Simulation summary

Ni3Au3Pd2 [C222] / GGA-PBEsol / electronic density of states near the Fermi level (within about 0.4 eV): 1.335 states/eV per atom / electron spin polarization in an energy window around EF: -48.25 % / G_VRH: 41.28 GPa / Young's modulus E in the Hill approximation: 115.7 GPa / maximum phonon frequency at Γ (simulation cell): 227.8 cm⁻¹ / highest spin moment of any atom: 0.677 Bohr magnetons
Mg2AuRh [Fm-3m], on the lattice of Mg2AuAg / r2SCAN-L / electronic density of states near the Fermi level (within about 0.2 eV): 0.526 states/eV per atom / Fermi velocity averaged over the Fermi surface: 5.957 10⁵ m/s
RuNbP [F-43m] / LDA (remark: without LO-TO splitting) / highest Γ-point phonon frequency: 292 cm⁻¹
A15 AuV3, ε_biax = +1.6% in the (110) plane / BLYP / volume: 15.3 Å³ per atom; vs measured: unstrained AuV3 (Pm-3m): volume 15.57 Å³/atom (diffraction)